First-principles data

According to HSEsol, scandium niobate (ScNbO4) (#65) (+1.2% [100]/[001] shear strain) has a calculated band-gap energy of 3.5 eV. Experimentally, ScNbO4 (P2/c) has an optical gap of 4.8 eV (from a fit with excitons, not a Tauc plot, at room temperature, by diffuse reflectance, on a powder).

At the r2SCAN level, copper thiophosphate (Cu3PS4) (#6) shows an average volume per atom of 17 Å³/atom. In experiments on Cu3PS4 (Pmn21), the volume is 17.52 Å³/atom (diffraction).